MgCeSn2 (I-42m): theory against experiment

Lattice constant c. Calculations give 12.15 Å with DFT-PBEsol. Measurements give 12.313 Å (single crystal, single-crystal X-ray diffraction).

Lattice constant a. Calculations give 8.166 Å with DFT-PBEsol. Experiment gives 8.286 Å (single crystal, single-crystal X-ray diffraction).